Calculated properties

Q: What does PBEsol give for In$_3$P$_2$As [Imm2]?
A: The formation enthalpy is -0.20 eV/atom.

Q: What does B3PW91 give for Na2CuAg3Cl6 [C2] (remark: doubtful: it includes the strain energy of another functional's geometry)?
A: The alloy formation enthalpy from the P-4m2 parent compounds CuAgCl$_2$ and NaAgCl$_2$ is -0.993 meV per atom.

Task: estimate the r2SCAN result for TiCo3 [R-3m] (remark: doubtful).
Answer: density of states within about 0.4 eV of the Fermi energy 0.744 states/eV per atom, spin polarization near E$_F$ -89.81 % and largest on-site spin moment 1.288 Bohr magnetons

Q: What does PBEsol give for BaCu$_2$GeS$_3$Se [P1] (+1% isotropic strain within the (100) plane)?
A: The E(ε) − E(0) is 1.166 meV per atom and the avg. in-plane stress (+ = tension) is 0.829 GPa.

Q: What does HISS give for La2Ni3Ge [P-6m2]?
A: The density of states within about 0.2 eV of the Fermi energy is 0.408 states/eV per atom.

In experiments on NbPt2 (Immm), the volume is 15.60 Å³/atom (diffraction).
Task: estimate the HSE06 result for NbPt2 [Immm].
Answer: mean atomic volume 15.6 Å³ per atom

Measurements on unstrained BN (hexagonal, P63/mmc) find a band gap of 6.4 eV (approximate).
Task: estimate the LDA result for h-BN [P63/mmc] (-0.75% uniaxial strain along [1-100]).
Answer: computed band gap 4.03 eV

Q: What does HSEsol give for Ta$_2$Nb$_3$TiC$_6$ [P3m1]?
A: The computed band gap is 0.00 eV.

Q: What does r2SCAN give for NaRhTe2 [R3m]?
A: The formation enthalpy is -0.67 eV/atom.

Task: estimate the PBEsol result for Co2AgSn4 [R-3m].
Answer: lowest zone-centre optic mode frequency (negative when imaginary) 77.57 cm-1

Task: estimate the r2SCAN result for BaGa [R-3m] (ε = +3% along [11-20], all other strain components zero) (remark: without LO-TO splitting).
Answer: top zone-centre optical mode 208 cm-1

Q: What does LDA give for Cd$_7$S$_2$Se$_2$Te$_3$ [R3m] (remark: doubtful: it includes the strain energy of another functional's geometry)?
A: The formation enthalpy is -0.46 eV/atom.

As measured, BaHN (Fm-3m) has a formation enthalpy of -53.8 kcal/mol (298 K).
Task: estimate the RPA@r2SCAN result for BaHN [I4mm].
Answer: formation enthalpy -0.66 eV/atom

Q: What does SevenNet-0 (machine-learned potential) give for InAl$_4$BP$_6$ [P3m1] (remark: without LO-TO splitting)?
A: The top zone-centre optical mode is 523 cm-1.

Q: What does HSE06 give for Gd$_2$La$_2$O$_3$N [Pm]?
A: The density of states within about 0.4 eV of the Fermi energy is 0.249 states/eV per atom, the spin polarization near E$_F$ is -1.14 % and the largest on-site spin moment is 6.974 Bohr magnetons.

Q: What does r2SCAN give for SrCaSn3O8 [Cm]?
A: The mean atomic volume is 14.4 Å³ per atom.

Q: What does HSE06 give for TaRh2 [Cmmm] (-0.8% biaxial strain in the (001) plane)?
A: The density of states within about 0.2 eV of the Fermi energy is 0.322 states/eV per atom, the E(ε) − E(0) is 2.629 meV per atom and the avg. in-plane stress (+ = tension) is -3.557 GPa.

Q: What does PBEsol give for Sn2GeSi [P-6m2] (remark: without LO-TO splitting)?
A: The top zone-centre optical mode is 427 cm-1.

Q: What does RS-DDH give for SrSn$_2$Te$_3$ [C2/m]?
A: The computed band gap is 0.90 eV.

Task: estimate the r2SCAN+D3(BJ) result for β-indium monoselenide (ε_[11-20] = +0.5%, uniaxial).
Answer: mean atomic volume 29.7 Å³ per atom

Q: What does r2SCAN give for silver telluride [P2$_1$2$_1$2$_1$]?
A: The computed minimum direct band gap is 0.176 eV.

When unstrained GaSe (ε, P-6m2) is measured, the highest zone-centre phonon is 307.8 cm⁻¹ (298 K, A1' mode, Raman).
Task: estimate the r2SCAN+D3(BJ) result for delta-GaSe [P63mc] (-2% uniaxial strain along [11-20]) (remark: without LO-TO splitting).
Answer: top zone-centre optical mode 314 cm-1

Task: estimate the PET-OMat-S (machine-learned potential) result for Ti6LiZn2Sn3 [C2/m].
Answer: v$_t$ (polycrystal) 2.930 km s⁻¹ and Debye temperature Θ$_D$ from the average sound velocity 375.0 K

Q: What does r2SCAN+SOC give for BiGa$_2$Al$_3$As$_6$ [P3m1]?
A: The formation enthalpy is -0.37 eV/atom.

Q: What does rVV10 give for Mo$_2$ReSSe$_5$ [Cm] (-1.6% isotropic strain within the (001) plane) (remark: doubtful: the cell may not be fully relaxed)?
A: The lowest zone-centre optic mode frequency (negative when imaginary) is 56.18 cm-1.

Q: What does MACE-MPA-0 (machine-learned potential) give for YScIn$_2$N$_4$ [R-3m] (external pressure of 15 GPa)?
A: The mean atomic volume is 12.0 Å³ per atom.

Task: estimate the r2SCAN+D3(BJ)-ATM result for Cs$_2$VOF$_5$ [I4mm].
Answer: lowest zone-centre optic mode frequency (negative when imaginary) 64.19 cm-1, average high-frequency dielectric constant 2.299, orientationally averaged refractive index in the long-wavelength limit 1.516 and birefringence Δn (n$_e$ − n$_o$) 0.031

Q: What does MACE-MPA-0 (machine-learned potential) give for AgInTe2O8 [C2/m]?
A: The lowest zone-centre optic mode frequency (negative when imaginary) is 37.46 cm-1.

Task: estimate the PBEsol+DMFT result for NiCo2Pt [P4/mmm].
Answer: maximum long-time d-shell magnetic moment in the paramagnetic phase 1.346 Bohr magnetons, instantaneous d-shell moment (maximum over sites) 1.804 Bohr magnetons and quasiparticle mass enhancement 3.373

Experimentally, NbAs (I41md) has a band gap of 0 eV (metallic, no gap).
Q: What does r2SCAN+rVV10 give for niobium arsenide [I4$_1$md]?
A: The computed band gap is 0.00 eV.

Task: estimate the r2SCAN result for Mg$_2$Zn$_2$STe$_3$ [Pmm2] (ε_[100] = +2%, uniaxial).
Answer: E(ε) − E(0) 1.873 meV per atom and σ (uniaxial, tension positive) 1.042 GPa

Q: What does PBEsol give for VNbMo$_6$ [Amm2]?
A: The Debye temperature Θ$_D$ from the average sound velocity is 466.6 K.